## tetragonal Mn3Ga, under uniaxial strain of -1% in the [001] direction
DFT-PBEsol results
magnetic moment: 0.39 μB/atom
expt.: unstrained Mn3Ga (D022, I4/mmm): saturation moment per atom 0.26 μB

## Heusler Co2MnGa (space group Fm-3m)
HSE12 results
magnetic moment: 1.93 μB/atom
expt.: saturation moment per atom 1.018 μB (single crystal, 5 K, SQUID magnetometry)

## calcium copper fluoride (CaCuF6) (space group R-3, rhombohedral), -1.6% isotropic strain within the (0001) plane
DFT (r2SCAN) results
magnetic moment: 0.12 μB/atom

## nickel gallium germanide (Ni9Ga2Ge) (space group P-3m1, trigonal)
HISS results
magnetic moment: 0.33 μB/atom

## titanium silver nickel boride (Ti2Ag4Ni2B) (space group I4/mmm, tetragonal), lattice fixed to that of Ti2Rh4Ni2B
DFT-PBEsol results
magnetic moment: 0.28 μB/atom

## cobalt aluminum germanide (Co4Al3Ge) (space group P4/mmm, tetragonal)
PBEsol+SOC results
magnetic moment: 0.16 μB/atom

## CoP2O6 (space group P-31m), on the lattice of CoAs2O6
EV93 results
magnetic moment: 0.33 μB/atom

## intermetallic Co4Ni (space group I4/m, tetragonal)
TM results
magnetic moment: 1.49 μB/atom

## intermetallic MgTaCo2 (space group P4/mmm, tetragonal), -0.8% isotropic strain within the (001) plane
MS-B86bl results
magnetic moment: 0.33 μB/atom

## Y6AlCr2N3 (space group C2/m)
AM05 results
remark: not the ground state
magnetic moment: 0.70 μB/atom

## silver ruthenium bromide (Ag2RuBr6) (space group Fm-3m, cubic), lattice fixed to that of K2RuBr6
LAK results
magnetic moment: 0.22 μB/atom

## yttrium molybdenum oxide (YMoO3) (space group Pnma, orthorhombic)
DFT (r2SCAN) results
remark: not the ground state
magnetic moment: 0.60 μB/atom

## Ba2MnO2Cl2 (space group I4/mmm)
r²SCAN+rVV10 results
remark: not the ground state
magnetic moment: 0.71 μB/atom

## intermetallic Co3Al2 (space group R-3m, rhombohedral)
DFT (r2SCAN) results
magnetic moment: 0.69 μB/atom

## intermetallic MnPt7 (space group Fm-3m, cubic)
AM05+SOC results
remark: not the ground state
magnetic moment: 0.62 μB/atom

## NiPt5Fe2 (space group I4/mmm)
DFT (r2SCAN) results
magnetic moment: 1.24 μB/atom

## AgNi2AlO4 (space group I-42m)
hybrid DFT (HSE06) results
magnetic moment: 0.50 μB/atom

## intermetallic PtNi2Al (space group I-4m2, tetragonal)
r²SCAN+rVV10 results
magnetic moment: 0.23 μB/atom

## HfAl2Mn3 (space group P4/mmm), +3.6% shear strain between [100] and [001]
DFT-PBEsol results
magnetic moment: 0.78 μB/atom

## manganese cobalt nickel telluride (MnCoNi2Te8) (space group C2/m, monoclinic)
r²SCAN+rVV10 results
remark: not the ground state
magnetic moment: 0.27 μB/atom

## SrGdAu2Ga2 (space group P-3m1)
DFT-PBEsol results
magnetic moment: 1.20 μB/atom

## cobalt vanadium sulfide (CoV2S6) (space group C2/m, monoclinic), lattice fixed to that of MnV2S6
HISS results
magnetic moment: 0.17 μB/atom

## RuNO2F6 (space group Cmmm), at 6 GPa
rVV10 results
remark: doubtful: it relaxed to a cell whose proportions differ from the given one's by over 8%
magnetic moment: 0.30 μB/atom

## CoGeSTe (space group Cm), on the lattice of SnGeSTe
DFT-PBEsol results
magnetic moment: 0.20 μB/atom